Calculated properties

Formula, Symmetry, Case, Theory, Computed electronic band gap [eV], measured
Sc6TaSbO2, Fm-3m, -, HSE, 0.00, -
ThO2, Fm-3m, at 3 gigapascals, mTASK, 6.10, "ThO2 (fluorite, Fm-3m) at ambient pressure: band gap 6.0 eV"
CaPbSe2, P4/mmm, -, rev-vdW-DF2, 0.73, -
MoFe3Si2, P4/mmm, -, HSE, 0.00, -